First-principles data

Calculations on MnCo2As (space group Cmcm) with r²SCAN yield an atomic volume of 13.2 Å^3/atom.

Calculations on InSi (space group Cccm, no. 66) with GGA-PBEsol yield an atomic volume of 23.1 Å^3/atom.

With r²SCAN, we obtain for MoLuGe (space group Cmcm, no. 63) an atomic volume of 18.4 Å^3/atom.

With r²SCAN+rVV10, we obtain for PbTl4Te3 (space group I4/mcm, no. 140) an atomic volume of 32.3 Å^3/atom. In the lab, PbTl4Te3 (I4/mcm) shows a volume of 31.96 Å³/atom (diffraction).

Calculations on Ga3Cu2Mn7 (space group Immm, no. 71) with r²SCAN yield an atomic volume of 14.2 Å^3/atom.

Calculations on MnFe2Zn (space group P4/mmm) with r²SCAN yield an atomic volume of 12.8 Å^3/atom.

With r²SCAN, we obtain for LaF (space group I4/mmm) an atomic volume of 21.0 Å^3/atom.

With r²SCAN, we obtain for MoSr2BaSe6 (space group I41/acd, no. 142) an atomic volume of 31.4 Å^3/atom.